Simulation summary

DFT (r2SCAN) predicts that CaPd2In (P6_3/mmc) has a highest Γ-point phonon frequency without LO–TO splitting of 208 cm-1. r2SCAN+rVV10 gives FeV2Se5 (P-1) (remark: the magnetic order is undecided) a magnetization M of 0.26 Bohr magnetons per atom. DFT (r2SCAN) predicts that a (10-12)-oriented Nb10Ge7 surface (P-31m) has a surface energy γ of 1.99 J/m2. DFT (r2SCAN) predicts that ErWB4 (Pbam) (remark: 4f moments left out) has a magnetization M of 0.00 Bohr magnetons per atom. RPBE predicts that a (001)-oriented Hf2AlGe3 surface (Amm2) has a RPBE E_ads(N2, molecular) of -0.17 eV. DFT (PBEsol) gives Zr3Zn (I4/mmm) a bulk modulus B of 102 GPa. DFT (r2SCAN) predicts that a neutral N vacancy in HfMoN2 (Pnma) has a vacancy-induced Δμ_tot of 0.00 μB. DFT (r2SCAN) predicts that a (010)-oriented PrSi surface (Pnma) has a surface energy γ of 1.00 J/m2. r2SCAN+rVV10 gives the (01-18) surface of Ba2N (R-3m) (remark: perhaps lowered by a distortion) a surface energy γ of 0.46 J/m2. DFT (r2SCAN) gives a (0001)-oriented SrGaSn surface (P6_3/mmc) a surface energy γ of 0.80 J/m2. DFT (PBEsol) gives CaAg8Zn4 (I4/mmm) a cell volume per atom of 16.9 Å3/atom. DFT (r2SCAN) gives CaLaBi (I4/mmm) a calculated bandgap of 0.00 eV. r2SCAN+rVV10 gives the (11-26) surface of BaCu2Ga (R-3m) a surface energy γ of 0.99 J/m2. the study of a defect (r2SCAN+rVV10, against HSE06's band edges) gives Pt on In's site in β-InSe (P63/mmc) a defect formation enthalpy at mid-gap EF under the growth conditions most favourable to the defect of 2.36 eV. DFT (r2SCAN) predicts that Sc3Rh4Cu (P4/mmm) has a spin polarization of the current (negative for minority spin) of 0.00 %, a ħω_p (minimum over directions) of 4.44 eV, a maximum directional plasma frequency ωp,max of 4.79 eV, an electron mean free path–resistivity product λρ_0 of 13.3 10⁻¹⁶ Ω m², a (ρλ)_min (best transport axis) of 13.2 10⁻¹⁶ Ω m² and a ρ × λ (worst-case axis) of 13.5 10⁻¹⁶ Ω m². DFT (r2SCAN) predicts that Ti3S (Cmcm) has an elastic shear modulus of 80 GPa and an elastic modulus of 203 GPa. r2SCAN with spin-orbit coupling predicts that MgBeTe2 (I-42d) has a CBM k-linear spin-splitting strength (r2SCAN+SOC) of 0.00 eV Å, a Rashba contribution to the spin texture at the conduction band edge (r2SCAN) of 0.00 % and a valence-band-edge valley splitting calculated with r²SCAN of 0.000 meV. DFT (r2SCAN) predicts that a neutral Mg vacancy in orthorhombic MgSiN2 (Pna21) has a vacancy-induced Δμ_tot of 2 μB. hybrid DFT (HSE06) gives AgCr3O8 (C2/m) a magnetization M of 0.00 Bohr magnetons per atom. r2SCAN+rVV10 predicts that K2HgTe2 (Ibam) has a bulk modulus B of 19 GPa. DFT (r2SCAN) gives a (01-12)-oriented InCrO3 surface (R-3) (on: cation) an E_ads(NH3) on a metal or metalloid ion of -1.39 eV. DFT (r2SCAN) predicts that a (012)-oriented K2CuTaSe4 surface (Fddd) has a surface energy γ of 0.18 J/m2. r2SCAN+D4 gives Sb3AsTe6 (Cm) a ρ of 6.25 g/cm³ and an energy above the convex hull of competing phases of 8 meV/atom. DFT (r2SCAN) predicts that NaBaYF6 (P3) has a bulk modulus B of 69 GPa. DFT (r2SCAN) gives CeFe2Al10 (Cmcm) a formation energy per atom of -0.30 eV per atom. r2SCAN+rVV10 predicts that K2Se3 (Cmc2_1) has a cell volume per atom of 29.9 Å3/atom. As measured, K2Se3 (Cmc21) has a volume of 30.89 Å³/atom (diffraction). the study of a defect in HSE06 (with r2SCAN's lattice and size correction) predicts that interstitial H in Ag3PS4 (Pmn21) has a HSE06 donor ionization energy of 0.96 eV, a HSE06 acceptor ionisation energy of the defect, measured from the top of the valence band of 1.30 eV, a deepest defect level from the nearest band edge (HSE06) of 0.96 eV and a HSE06 formation energy of H_i⁺ at the VBM (H2 gas reference) of 0.42 eV. the study of a defect (r2SCAN, against HSE06's band edges, with one trapped carrier's self-interaction removed) predicts that the point defect Ru_{Al} in Zn2AlO2N (Cmc2_1) has a defect formation enthalpy at mid-gap EF under the growth conditions most favourable to the defect of 3.95 eV. DFT (r2SCAN) gives a (111)-oriented Zr2Co2Zn surface (P4/mbm) a surface energy γ of 1.91 J/m2. DFT (r2SCAN) gives Mg15BeB144N16 (R3m) a calculated bandgap of 1.88 eV. DFT (r2SCAN) predicts that Ta2Ni3Ru3 (Pmmm) has a ρ of 13.13 g/cm³, an energy above the convex hull of competing phases of 10 meV/atom, a cohesive energy (E_coh) of 6.39 eV per atom and a density of states at the Fermi level of 0.68 per eV per atom. DFT (r2SCAN) predicts that Hf4Zr3B2C4N2 (C2/m) (no spin) has a ρ of 8.77 g/cm³, a cohesive energy (E_coh) of 7.02 eV per atom and a density of states at the Fermi level of 0.357 per eV per atom.